β-selenium(IV) oxide, Ir substitutional on Se (site 2 of 2), substitution level 1/8 | HSE06 | computed largest gap near EF 2.759 eV | computed HOMO-LUMO energy gap ΔEHL 2.759 eV | total magnetic moment per cell 1 μB | largest on-site spin moment 0.368 μB
Mo₄S₅Te₃ (Pm, No. 6) | GW (G0W0@r2SCAN) | computed largest gap near EF 1.019 eV | computed HOMO-LUMO energy gap ΔEHL 1.019 eV
AsSe₂ (C2/m, No. 12), Sb substitutional on Se (site 3 of 4), substitution level 1/24 | rVV10 | computed largest gap near EF 0.242 eV | computed HOMO-LUMO energy gap ΔEHL 0.000 eV
Sn₂As₂Se₅ (P-3m1, No. 164), Br substitutional on Se (next to 3 As), substitution level 1/20 | HSE06 (remark: doubtful: the cells may differ in a second way, such as a distortion that only some of them made, so their differences needn't come from the stated change) | computed largest gap near EF 0.581 eV
LiCuGa₂Se₄ (I-42m, No. 121), Te substitutional on Se, 2.78% Te doping | DD-RSH-CAM | computed largest gap near EF 1.994 eV | computed HOMO-LUMO energy gap ΔEHL 1.994 eV
RbSbS2 (P-1), Cl substituting for S (site 1 of 4), 1 in 16 | r2SCAN50 | computed largest gap near EF 3.847 eV | computed HOMO-LUMO energy gap ΔEHL 3.847 eV | total magnetic moment per cell 1 μB | largest on-site spin moment 0.289 μB
Al₇As₅Sb₂ (Cm, No. 8), neutral Cu at an interstitial site, 28-site supercell | HSE06 | computed largest gap near EF 0.394 eV | computed HOMO-LUMO energy gap ΔEHL 0.000 eV
yttrium scandate (Pnma, No. 62) | HSEsol | computed largest gap near EF 6.364 eV | computed HOMO-LUMO energy gap ΔEHL 6.364 eV [experimental value: YScO3 (amorphous): band gap = 6.0 eV (film)]
HfPtS₃Se, isolated sheet | HSE06 | computed largest gap near EF 1.658 eV | computed HOMO-LUMO energy gap ΔEHL 1.658 eV
Sc₃Ga₃Al₂N₈ (Cmm2, No. 35) | mTASK | computed largest gap near EF 3.759 eV | computed HOMO-LUMO energy gap ΔEHL 3.759 eV
Cs₂Cu₂SSe (Amm2, No. 38), neutral Cu on the S site, 36-site supercell | HSE06 | computed largest gap near EF 1.350 eV | computed HOMO-LUMO energy gap ΔEHL 0.995 eV | total magnetic moment per cell 1 μB | largest on-site spin moment 0.104 μB
Ga₂SeS (P-6m2, No. 187), Ge substitutional on Ga (site 2 of 4), substitution level 1/24 | HSE06+D3(BJ) (remark: doubtful) | computed largest gap near EF 0.767 eV | total magnetic moment per cell 1 μB
In₅Ga₃Te₂Se₆ (P3m1, No. 156), neutral Ga on the In site (site 5 of 5), 48-site supercell | mBEEF | computed largest gap near EF 0.369 eV | computed HOMO-LUMO energy gap ΔEHL 0.369 eV
Ni2SiO4 (Fd-3m), Ag substituting for Si, 1 in 4 | DD-RSH-CAM | computed largest gap near EF 1.870 eV | computed HOMO-LUMO energy gap ΔEHL 0.000 eV | total magnetic moment per cell 13 μB | largest on-site spin moment 1.815 μB
Mg₃Cd₃S₅Se (Pm, No. 6), Ag substitutional on Mg (site 3 of 3), substitution level 1/6 | M05 (remark: doubtful: the moment doesn't fit the electron count, so bands are partly filled on this k-mesh) | computed largest gap near EF 2.779 eV | computed HOMO-LUMO energy gap ΔEHL 0.000 eV | total magnetic moment per cell 0.750 μB | largest on-site spin moment 0.100 μB
γ-yttrium pyrosilicate, Sb substitutional on Si, substitution level 1/8 | HSE06 | computed largest gap near EF 2.398 eV | computed HOMO-LUMO energy gap ΔEHL 2.043 eV | total magnetic moment per cell 1 μB | largest on-site spin moment 0.240 μB
Ag₂ZnCl₄ (I-4, No. 82), Au substitutional on Zn, substitution level 1/5 | GW (G0W0@r2SCAN) | computed largest gap near EF 2.258 eV | computed HOMO-LUMO energy gap ΔEHL 1.392 eV
delafossite ScCuO₂ (R-3m, No. 166) | DSH | computed largest gap near EF 4.530 eV | computed HOMO-LUMO energy gap ΔEHL 4.530 eV [experimental value: optical gap = 3.88 eV (3-layer polytype, powder, UV-vis absorption spectra)]
NaTaN₂ (I-42d, No. 122), neutral N monovacancy, 32-site supercell | revPBE0 | computed largest gap near EF 1.871 eV | computed HOMO-LUMO energy gap ΔEHL 1.234 eV | total magnetic moment per cell 1 μB | largest on-site spin moment 0.084 μB
MgLu2TiO6 (P21/c), neutral Ti vacancy, 40-atom cell | r2SCAN50 (remark: doubtful) | computed largest gap near EF 4.969 eV
arsenopyrite-type rhodium diphosphide | HSE06 | computed largest gap near EF 0.924 eV | computed HOMO-LUMO energy gap ΔEHL 0.924 eV [experimental value: optical gap = 1.0 eV (300 K, direct, approximate)]
thallium(I) molybdate (C2, No. 5) | HSE06 | computed largest gap near EF 4.457 eV | computed HOMO-LUMO energy gap ΔEHL 4.457 eV
In₂Ga₄Te₅Se, isolated sheet | TASK | computed largest gap near EF 2.295 eV | computed HOMO-LUMO energy gap ΔEHL 2.295 eV
In₅GaP₂Sb₄ (Pmm2, No. 25), neutral Ga interstitial, 24-site supercell | HSE06 | computed largest gap near EF 0.242 eV | computed HOMO-LUMO energy gap ΔEHL 0.000 eV
Sc₂TaNbO₈ (C2, No. 5) | HSE06 | computed largest gap near EF 5.016 eV | computed HOMO-LUMO energy gap ΔEHL 5.016 eV
AgHg₂AlTe₄ (I-42m, No. 121), In substitutional on Hg, 6.25% In doping | r²SCAN | computed largest gap near EF 0.485 eV | computed HOMO-LUMO energy gap ΔEHL 0.000 eV
TlHCl₂ (P2₁/m, No. 11), In substitutional on Tl, substitution level 1/8 | vdW-DF (remark: doubtful: it relaxed to a cell whose proportions differ from the given one's by over 8%) | computed largest gap near EF 3.446 eV | computed HOMO-LUMO energy gap ΔEHL 3.446 eV
Cd3SbBr3 (Pm), Ga substituting for Cd (site 1 of 3), 1 in 12 | WC | computed largest gap near EF 0.645 eV | computed HOMO-LUMO energy gap ΔEHL 0.000 eV
RbScHgBr₆ (P312, No. 149) | HSE12s | computed largest gap near EF 3.327 eV | computed HOMO-LUMO energy gap ΔEHL 3.327 eV
CeFe₄B₄ (P4₂/n, No. 86), Os substitutional on Fe, 12.5% Os doping | HSE06 | computed largest gap near EF 0.640 eV | computed HOMO-LUMO energy gap ΔEHL 0.640 eV
Sr₂NbN₃ (C2/c, No. 15) | HSE06 | computed largest gap near EF 3.420 eV | computed HOMO-LUMO energy gap ΔEHL 3.420 eV
β-mercuric sulfide (F-43m, No. 216), Bi substitutional on Hg, substitution level 1/16 | HSE06 | computed largest gap near EF 0.880 eV | computed HOMO-LUMO energy gap ΔEHL 0.000 eV [experimental value: HgS (F-43m): optical gap = 0.54 eV (film, absorption edge from transmission and reflection)]